Computed values

compound, symmetry, system, measured, functional, remark, result
ordered ZnS0.25Se0.75, "Amm2, #38", -, -, LMBJ, -, calculated max. energy gap near EF 2.898 eV; calculated ε(lowest unoccupied) − ε(highest occupied) 2.898 eV
Hf4RuRh3, I4/mmm, "(100) surface, 9.0 Å film", -, PBEsol, -, work function Φ 4.19 eV
Pt6Ir2GeSi7, "Pm, #6", "neutral Pt_i center, 32-atom host supercell", -, PBEsol, -, mean density of states in a window of roughly ±0.4 eV centred on EF 0.204 states/eV per atom
Co2Ti, "Pnma, #62", -, Co2Ti (Fd-3m): volume 12.55 Å³/atom (diffraction), PBEsol, -, cell volume per atom 11.6 Å³ per atom
Ni2Co5(001) surface, "C2/m, #12", d_slab = 5.4 Å, -, r2SCAN+rVV10, -, mean density of states in a window of roughly ±0.2 eV centred on EF 0.792 states/eV per atom; spin polarization P close to the Fermi level -63.79 %; maximum site-projected spin moment 2.169 Bohr magnetons
La8As3NS3, R-3m, -, -, r2SCAN, -, cell volume per atom 28.3 Å³ per atom
TaHfB4(11-20) surface, "P6/mmm, #191", d_slab = 4.7 Å, -, r2SCAN+SOC, -, mean density of states in a window of roughly ±0.2 eV centred on EF 0.395 states/eV per atom
PuGe3, Pm-3m, -, "a = 4.223 Å (cubic), density 10.07 g/cm³ (AuCu3 type, X-ray)", PBEsol, not the ground state, lattice constant a 4.181 Å; crystal density 10.49 g/cm3; average distance from each atom to its closest neighbor 2.957 Å; shortest interatomic distance 2.957 Å